Task: estimate the r²SCAN result for elemental silicon-III.
Answer: a 6.644 angstrom, density 2.544 g/cc, average nearest-neighbor distance 2.315 angstrom and d_min (non-H atoms only) 2.315 angstrom
Measurements on it find a = 6.636 Å (Si(III), cI16, metastable phase made under pressure) and a density of 2.559 g/cm³ (Si-III (gamma), cubic, metastable, after pressure release).

Q: What does GGA-PBEsol give for the Si_Ga defect (site 1 of 2) in monoclinic Ga4AlBi5 [Cm] (substitution level 1/12)?
A: The a is 7.771 angstrom, the unit-cell parameter b is 22.41 angstrom, the lattice parameter c is 4.491 angstrom, the average of the 4 shortest interatomic distances from the doping site is 2.723 angstrom and the change in cell volume per atom is 0.401 %.

Task: estimate the GGA-PBEsol result for the S_Br defect (site 2 of 2) in monoclinic cesium tetrafluoridobromate(III) [C2/m] (substitution level 1/4).
Answer: a 8.871 angstrom, unit-cell parameter b 12.13 angstrom, lattice parameter c 5.578 angstrom, average of the 4 shortest interatomic distances from the doping site 1.788 angstrom and change in cell volume per atom -1.010 %

Q: What does GGA-PBEsol give for the Ge_B defect in trigonal AlBN2 [P3m1] (1-in-9 doping, with -1% equibiaxial strain parallel to (0001))?
A: The a is 2.823 angstrom, the lattice parameter c is 4.743 angstrom, the average of the 4 shortest interatomic distances from the doping site is 1.939 angstrom and the change in cell volume per atom is 1.311 %.

Q: What does GGA-PBEsol give for the Ge_Al defect (site 1 of 3) in rhombohedral aluminum(III) oxide [R-3] (doped with 25% germanium)?
A: The a is 4.987 angstrom, the lattice parameter c is 13.71 angstrom, the average of the 6 shortest interatomic distances from the doping site is 2.096 angstrom and the change in cell volume per atom is 9.399 %.

Q: What does GGA-PBEsol give for tetragonal strontium nickel tungstate?
A: The a is 5.517 angstrom and the lattice parameter c is 7.914 angstrom.
Measurements on it find a = 5.564, c = 7.902 Å (292 K, powder XRD).

Task: estimate the LDA result for orthorhombic HfSnO4 [Cmmm].
Answer: a 6.722 angstrom, unit-cell parameter b 6.773 angstrom, lattice parameter c 3.176 angstrom, density 8.298 g/cc, average nearest-neighbor distance 2.058 angstrom and minimum atomic pair distance r_min 2.054 angstrom

Task: estimate the GGA-PBE result for monoclinic La2HfWO8 [Pc].
Answer: a 7.805 angstrom, unit-cell parameter b 5.572 angstrom and lattice parameter c 7.993 angstrom

Task: estimate the GGA-PBEsol result for PtBi2 [I4/mmm].
Answer: a 3.391 angstrom, lattice parameter c 12.66 angstrom, density 13.98 g/cc, average nearest-neighbor distance 2.956 angstrom and minimum atomic pair distance r_min 2.956 angstrom
Experimentally, PtBi2 (pyrite, Pa-3) has a density of 13.526 g/cm³ (298 K).

Q: What does GGA-PBEsol give for MgCd2PAs [P3m1]?
A: The a is 4.217 angstrom and the lattice parameter c is 6.797 angstrom.

Q: What does r²SCAN give for Al2PAs [Cm]?
A: The a is 13.06 angstrom, the unit-cell parameter b is 3.943 angstrom and the lattice parameter c is 11.14 angstrom.

Q: What does LDA give for rhombohedral In5P4As [R3m]?
A: The a is 4.154 angstrom and the lattice parameter c is 50.84 angstrom.

Task: estimate the GGA-PBEsol result for tetragonal Hf2ZrTiO8 [I-4].
Answer: a 5.007 angstrom and lattice parameter c 10.34 angstrom

Q: What does GGA-PBEsol give for orthorhombic WMo2 [Cmcm]?
A: The a is 3.140 angstrom, the unit-cell parameter b is 13.31 angstrom, the lattice parameter c is 4.436 angstrom, the density is 13.46 g/cc, the average nearest-neighbor distance is 2.716 angstrom and the minimum atomic pair distance r_min is 2.716 angstrom.

Task: estimate the GGA-PBEsol result for the Sb_Cd defect in cubic CdZn3Se4 [P-43m] (substitution level 1/4).
Answer: a 5.795 angstrom, average of the 4 shortest interatomic distances from the doping site 2.781 angstrom and change in cell volume per atom 2.606 %

Q: What does GGA-PBE give for orthorhombic CdHgSTe [Pmm2]?
A: The a is 4.450 angstrom, the unit-cell parameter b is 4.473 angstrom and the lattice parameter c is 6.302 angstrom.